According to r²SCAN, C5Ta4Zr (#166) (remark: doubtful: it includes the strain energy of another functional's geometry) has a formation energy of -0.8 eV/atom. At the optB86b-vdW level, ordered Mg0.5Zn0.5O (#156) (remark: doubtful: it includes the strain energy of another functional's geometry) shows a formation energy of -2.2 eV/atom. At the PBEsol level, CoGe2Pt4Ru2Si2 (#156) shows a formation energy of -0.3 eV/atom. At the PBEsol level, O4Sc2Zn spinel (remark: doubtful: it includes the strain energy of another functional's geometry) shows a formation energy of -3.0 eV/atom. According to SevenNet-l3i5 (machine-learned potential), a nanosheet of 1T-platinum diselenide (#164) (1 layer thick) (remark: doubtful: it includes the strain energy of another functional's geometry) has a formation energy of -0.4 eV/atom. According to PBE, HfO6SiSn (#3) (remark: doubtful: it includes the strain energy of another functional's geometry) has a formation energy of -2.5 eV/atom. At the PBE+D3(BJ) level, a nanosheet of BiSb3Se2Te4 (#8) (1 layer thick) shows a formation energy of -0.1 eV/atom. At the PET-MAD-S 1.6+D3(BJ) (machine-learned potential) level, Hf3S4Si4Zr (#107) shows a formation energy of -1.4 eV/atom. At the LDA level, PtS2Se2Sn (#6) (remark: doubtful: it includes the strain energy of another functional's geometry) shows a formation energy of -0.5 eV/atom. According to rVV10, a nanosheet of Se4SnZr (#10) (1 layer thick) (remark: doubtful: it includes the strain energy of another functional's geometry) has a formation energy of -0.6 eV/atom. At the r2SCAN+rVV10 level, NbO8TaY2 (#1) shows a formation energy of -3.5 eV/atom. According to PBE, BaMn2O6Sr (#194) (remark: not the ground state) has a formation energy of -2.3 eV/atom. According to PET-MAD-S 1.6 (machine-learned potential), a nanosheet of orthorhombic germanium monosulfide (1 layer thick) (remark: doubtful: it includes the strain energy of another functional's geometry) has a formation energy of -0.2 eV/atom. According to PET-OMAD-S+D3(BJ) (machine-learned potential), Al4P2AsSb (Cm) has a formation energy of -0.3 eV/atom. According to r²SCAN, InP4Y3 (#221) (remark: doubtful) has a formation energy of -1.4 eV/atom. According to PBEsol, CdO7Si2Sr2 (#113) has a formation energy of -2.8 eV/atom. At the PBE+D3(BJ) level, a nanosheet of Pt4Se10Sn (#12) (1 layer thick) shows a formation energy of -0.2 eV/atom. At the LDA level, Al9Mo2TaTi4 (#47) shows a formation energy of -0.3 eV/atom. At the r²SCAN level, ordered Sb2Se0.5Te2.5 (#10) (remark: doubtful: it includes the strain energy of another functional's geometry) shows a formation energy of -0.1 eV/atom. At the PBE level, GeO8Pb2Si (#47) (remark: doubtful: it includes the strain energy of another functional's geometry) shows a formation energy of -1.2 eV/atom. According to SevenNet-0 (machine-learned potential), AlLa2LuO6 (#12) has a formation energy of -3.4 eV/atom. At the MACE-MPA-0+D3(BJ) (machine-learned potential) level, Mo3S4Se4W (#160) shows a formation energy of -0.8 eV/atom. Experiment gives MgCr2O4 (Fd-3m) a formation enthalpy of -1777.8 kJ/mol (spinel, 298 K). According to PBEsol, magnesium chromite (#227) (remark: not the ground state) has a formation energy of -2.3 eV/atom. According to rev-vdW-DF2, Ge8S4Te3Se (Cm) has a formation energy of -0.2 eV/atom. When Ag3Sb (Pmm2) is measured, the formation enthalpy is 0.002179 eV/atom (298.15 K, solid-state galvanic cell). According to r²SCAN, dyscrasite (Ag3Sb) (#25) has a formation energy of 0.1 eV/atom. According to LDA, dicobalt boride (#140) (remark: doubtful: it includes the strain energy of another functional's geometry) has a formation energy of -0.3 eV/atom. As measured, Al2SiO5 (Pnma) has a formation enthalpy of -3.3525 eV/atom (sillimanite, 298 K). At the PBE level, sillimanite (Al2SiO5) (Pnma) shows a formation energy of -2.9 eV/atom. At the PBE level, CdHg2Te5Zn2 (#8) (remark: doubtful: it includes the strain energy of another functional's geometry) shows a formation energy of -0.3 eV/atom. At the PET-OMAD-S (machine-learned potential) level, wurtzite SiGe (P63mc) shows a formation energy of 0.0 eV/atom. According to SevenNet-0 (machine-learned potential), a nanosheet of NbS4Sb (#10) (1 layer thick) (remark: doubtful: it includes the strain energy of another functional's geometry) has a formation energy of -0.6 eV/atom. According to rev-vdW-DF2, a sheet of Ge4SSeTe2 (Pm) (1 layer) has a formation energy of -0.1 eV/atom. Experimentally, Ag2GeS3 (Cmc21) has a formation enthalpy of -198 kJ/mol (298 K, EMF). At the PBE level, Ag2GeS3 (#36) shows a formation energy of -0.2 eV/atom.